With HSE, we obtain for K8AgAuBr6 [Immm, No. 71] a computed energy band gap of 2.7 eV.
Calculations on Al2GeS [I-42d, No. 122] (at 2 GPa) with HSE yield a computed energy band gap of 1.7 eV.
Calculations on Ti3O [R32, No. 155] (at 8 GPa) with MS-PBEl yield a computed energy band gap of 0.0 eV.
In the lab, unstrained Ba2WO5 (Pnma) shows a band gap of 3.9 eV (powder, UV-vis diffuse reflectance). Calculations on Ba2WO5 [Pnma, No. 62] (under biaxial strain of +1.5% in the (001) plane, other dimensions fixed) with HSE yield a computed energy band gap of 4.3 eV.